DFT results

## Cs2Te2S (P21)
r2SCAN+rVV10 results
cell volume per atom: 40.4 Å³ per atom

## tetragonal Au₂MgO₄ (I4₁/a)
r²SCAN results
cell volume per atom: 11.8 Å³ per atom

## Na6CaPdSc2O8 (P-1)
r2SCAN+rVV10 results
cell volume per atom: 13.0 Å³ per atom

## tetragonal O₅V₂ (P4/n)
r2SCAN+rVV10 results
cell volume per atom: 12.1 Å³ per atom
experiment: O5V2 (Pmmn): volume = 12.91 Å³/atom (diffraction)

## inverse spinel Ga₂NiO₄ (Imma)
r2SCAN+U results
cell volume per atom: 10.1 Å³ per atom

## LaB (Cmcm)
r2SCAN+rVV10 results
cell volume per atom: 22.1 Å³ per atom

## orthorhombic CdK₂Se₂SnTe₂ (Fmm2)
HSE results
cell volume per atom: 32.8 Å³ per atom

## rhombohedral AlN₂Ti (R3̄m)
r²SCAN results
cell volume per atom: 8.9 Å³ per atom

## AlB2-type HfB2 (P6/mmm)
r2SCAN+rVV10 results
cell volume per atom: 9.8 Å³ per atom
experiment: volume = 9.90 Å³/atom (diffraction)

## tetragonal AgBSe₂ (I4̄2d)
r2SCAN+rVV10 results
cell volume per atom: 18.8 Å³ per atom

## Si18BC16N (Pm)
r²SCAN results
cell volume per atom: 10.4 Å³ per atom

## cubic AgBa₂Bi (Fm3̄m)
r²SCAN results
cell volume per atom: 37.3 Å³ per atom